Within DFT (r2SCAN), cadmium diphosphide (Pna2_1) is found to have a lattice thermal conductivity along a at 300 K by the Boltzmann equation in r2SCAN of 8.90 W/(m K), a lattice thermal conductivity along b at 300 K by the Boltzmann equation in r2SCAN of 8.75 W/(m K), a lattice thermal conductivity along c at 300 K by the Boltzmann equation in r2SCAN of 10.04 W/(m K), a free path beyond which half of the heat is carried at 300 K by the Boltzmann equation in r2SCAN of 337.7 nm, a mean lattice thermal conductivity with one isotope of each element at 300 K by the Boltzmann equation in r2SCAN of 9.41 W/(m K) and a share of the heat-carrying phonons' scattering that is by four-phonon collisions at 300 K by the Boltzmann equation in r2SCAN of 8.8 %. Measurements on CdP2 (P43212) find a thermal conductivity of 15 W/(m K) (single crystal, 300 K).
Within r²SCAN+rVV10, NaBiTeSe (F-43m) is found to have a lattice thermal conductivity along a at 300 K by the Boltzmann equation in r2SCAN of 1.09 W/(m K), a lattice thermal conductivity along b at 300 K by the Boltzmann equation in r2SCAN of 1.09 W/(m K), a lattice thermal conductivity along c at 300 K by the Boltzmann equation in r2SCAN of 1.09 W/(m K), a free path beyond which half of the heat is carried at 300 K by the Boltzmann equation in r2SCAN of 19.4 nm, a mean lattice thermal conductivity with one isotope of each element at 300 K by the Boltzmann equation in r2SCAN of 1.10 W/(m K) and a share of the heat-carrying phonons' scattering that is by four-phonon collisions at 300 K by the Boltzmann equation in r2SCAN of 8.0 %.
2H-SiC (P63mc) was studied in DFT (r2SCAN), where its lattice thermal conductivity along a at 300 K by the Boltzmann equation in r2SCAN equals 501.83 W/(m K), its lattice thermal conductivity along b at 300 K by the Boltzmann equation in r2SCAN equals 501.83 W/(m K), its lattice thermal conductivity along c at 300 K by the Boltzmann equation in r2SCAN equals 428.99 W/(m K), its free path beyond which half of the heat is carried at 300 K by the Boltzmann equation in r2SCAN equals 955.6 nm, its mean lattice thermal conductivity with one isotope of each element at 300 K by the Boltzmann equation in r2SCAN equals 538.01 W/(m K) and its share of the heat-carrying phonons' scattering that is by four-phonon collisions at 300 K by the Boltzmann equation in r2SCAN equals 1.0 %. In the lab, SiC (6H, P63mc) shows a thermal conductivity of 273 W/(m K) (single crystal, along c, 300 K, semi-insulating). In the lab, SiC (α, P63mc) shows a thermal conductivity of 490 W/(m K) (in the basal plane).
MgNb4O10 (P1) was studied in DFT (r2SCAN), where its lattice thermal conductivity along a at 300 K by the Boltzmann equation in r2SCAN equals 6.36 W/(m K), its lattice thermal conductivity along b at 300 K by the Boltzmann equation in r2SCAN equals 6.65 W/(m K), its lattice thermal conductivity along c at 300 K by the Boltzmann equation in r2SCAN equals 5.31 W/(m K), its free path beyond which half of the heat is carried at 300 K by the Boltzmann equation in r2SCAN equals 47.1 nm, its mean lattice thermal conductivity with one isotope of each element at 300 K by the Boltzmann equation in r2SCAN equals 6.06 W/(m K) and its share of the heat-carrying phonons' scattering that is by four-phonon collisions at 300 K by the Boltzmann equation in r2SCAN equals 4.0 %.